Calculated properties

compound & space group & system & method & result & measured \\
\hline
BiSb3Se3Te3 & Cm & - & PBE+D3(BJ) & a-axis length 7.237 Å; unit cell dimension b 4.177 Å; lattice constant c 19.48 Å & - \\
ordered Ge0.3Si0.7 & C2 & In(Ge) (site 1 of 2), substitution level 1/9 & PBE & a-axis length 12.48 Å; unit cell dimension b 5.553 Å; lattice constant c 8.827 Å; average nearest-neighbor distance at the 4-coordinate dopant site 2.562 Å; ΔV_atom/V_atom 1.618 % & - \\
ordered Sc0.75In0.25N & Fmmm & C(N) (site 2 of 3), substitution level 1/16 & PBE & a-axis length 6.410 Å; unit cell dimension b 9.225 Å; lattice constant c 12.94 Å; average nearest-neighbor distance at the 6-coordinate dopant site 2.294 Å; ΔV_atom/V_atom 0.701 % & - \\
3R-CuInO2 & - & - & PBEsol & a-axis length 3.295 Å; lattice constant c 17.27 Å & a = 3.292, c = 17.388 Å (delafossite) \\
GaSb & I-4m2 & Sn(Ga), 25% Sn-doped & PBE & a-axis length 5.662 Å; lattice constant c 3.172 Å; average nearest-neighbor distance at the 6-coordinate dopant site 3.100 Å; ΔV_atom/V_atom 5.317 % & - \\
Zr2AlN MAX phase & - & - & PBE & a-axis length 3.254 Å; lattice constant c 14.40 Å & - \\
ordered Ta0.75Nb0.25NO & Cm & C(N) (next to 1 Nb and 1 Ta), 8.33% C-doped & r2SCAN & a-axis length 13.14 Å; unit cell dimension b 3.864 Å; lattice constant c 6.756 Å; average nearest-neighbor distance at the 2-coordinate dopant site 1.997 Å; ΔV_atom/V_atom 0.655 % & - \\
FeAlF5 & Immm & - & PBEsol & a-axis length 3.587 Å; unit cell dimension b 6.200 Å; lattice constant c 7.487 Å; density ρ 3.546 g/cc; mean nearest-neighbour distance 1.829 Å; minimum interatomic distance 1.794 Å & a = 3.557, b = 6.203, c = 7.429 Å (diffraction, on the paper's own axes) \\
LaFeSi & P4/nmm & - & PBE & a-axis length 4.090 Å; lattice constant c 7.209 Å & a = 4.052, c = 7.179 Å (Cu2Sb type) \\
MoSi2-type Hf2Cu & I4/mmm & Zr(Hf), doped with 5.56% zirconium and biaxially strained by -0.8% in the (001) plane & PBEsol & a-axis length 3.109 Å; lattice constant c 11.14 Å; average nearest-neighbor distance at the 12-coordinate dopant site 2.997 Å; ΔV_atom/V_atom 0.051 % & - \\
LaIr3Ge2 & P6/mmm & Lu(La), substitution level 1/6 & PBEsol & a-axis length 5.601 Å; lattice constant c 3.815 Å; average nearest-neighbor distance at the 20-coordinate dopant site 3.358 Å; ΔV_atom/V_atom -0.702 % & - \\
BaPd2PAs & P4/mmm & S(P), 25% S-doped & PBEsol & a-axis length 4.237 Å; average nearest-neighbor distance at the 5-coordinate dopant site 2.558 Å; ΔV_atom/V_atom -0.565 % & - \\
InGaAl4N6 & Cm & - & PBE & a-axis length 11.83 Å; unit cell dimension b 3.206 Å; lattice constant c 7.613 Å; lattice parameter β (conventional cell) 104.7 ° & - \\
Sc2Ge2S5 & - & Cl(S) (next to 3 Sc) in a sheet, substitution level 1/20 & PBEsol & a-axis length 3.734 Å; geometric thickness (center to center of the outermost atoms) 12.06 Å; average nearest-neighbor distance at the 3-coordinate dopant site 2.598 Å; ΔA_atom/A_atom 0.250 % & - \\
Sc3AlN4 & Cmmm & C substituting for N (next to 2 Al and 4 Sc), 12.5% C & PBEsol & a-axis length 6.192 Å; unit cell dimension b 8.859 Å; lattice constant c 3.119 Å; average nearest-neighbor distance at the 6-coordinate dopant site 2.210 Å; ΔV_atom/V_atom 1.538 % & - \\
SnSi5Ge5C & Pm & Sb(Si) (site 1 of 5), substitution level 1/10 & PBEsol & a-axis length 6.681 Å; unit cell dimension b 3.946 Å; lattice constant c 9.502 Å; average nearest-neighbor distance at the 4-coordinate dopant site 2.620 Å; ΔV_atom/V_atom 3.356 % & - \\